Computed values

Task: estimate the r²SCAN result for ordered CdS0.75Se0.25 [Pm, no. 6].
Answer: average volume per atom 26.2 A^3/atom

Q: What does PET-MAD-S 1.6 (machine-learned potential) give for GeSi9 [Cm]?
A: The average volume per atom is 20.4 A^3/atom.

Q: What does GGA-PBEsol give for ordered Ca0.5Sr0.5O [P4/mmm, no. 123]?
A: The average volume per atom is 17.3 A^3/atom.

Task: estimate the PET-OMat-S+D3(BJ) (machine-learned potential) result for W3S5Se [Cm, no. 8] ((001) plane strained biaxially by +3%).
Answer: average volume per atom 18.8 A^3/atom

Task: estimate the PET-OMAD-S (machine-learned potential) result for arsenopyrite FeAsS ((001) plane strained biaxially by -1.5%).
Answer: average volume per atom 13.6 A^3/atom
In the lab, unstrained FeAsS (P21/c) shows a volume of 14.62 Å³/atom (diffraction).

Q: What does DFT-LDA give for SnSiO4 [Pc] (-1% biaxial strain in the (001) plane)?
A: The average volume per atom is 15.0 A^3/atom.

Q: What does Stillinger-Weber (force field) give for Zn3S2Se [Imm2, no. 44]?
A: The average volume per atom is 21.0 A^3/atom.

Q: What does GGA-PBEsol give for CuInF4 [R-3m, no. 166]?
A: The average volume per atom is 12.2 A^3/atom.

Q: What does PET-OMat-S (machine-learned potential) give for Au5Sb [R32]?
A: The average volume per atom is 19.2 A^3/atom.

Task: estimate the SevenNet-l3i5 (machine-learned potential) result for Ir2Si3 [P-3m1, no. 164].
Answer: average volume per atom 15.1 A^3/atom

Task: estimate the GGA-PBEsol result for Cu3In5 [Pm] (-1.5% biaxial strain in the (001) plane).
Answer: average volume per atom 19.5 A^3/atom

Task: estimate the GGA-PBEsol result for SnCSi14 [P-42m].
Answer: average volume per atom 19.2 A^3/atom

Task: estimate the MEAM (force field) result for FeNi [R-3m, no. 166].
Answer: average volume per atom 11.5 A^3/atom
As measured, FeNi (P4/mmm) has a volume of 11.49 Å³/atom (diffraction).

Task: estimate the DFT-LDA result for Co2NiSn [F-43m].
Answer: average volume per atom 12.1 A^3/atom

Q: What does GGA-PBEsol give for KBiHf2O6 [Pmm2, no. 25]?
A: The average volume per atom is 13.9 A^3/atom.

Q: What does GGA-PBE give for Pb4C3Ge [P-43m, no. 215]?
A: The average volume per atom is 22.3 A^3/atom.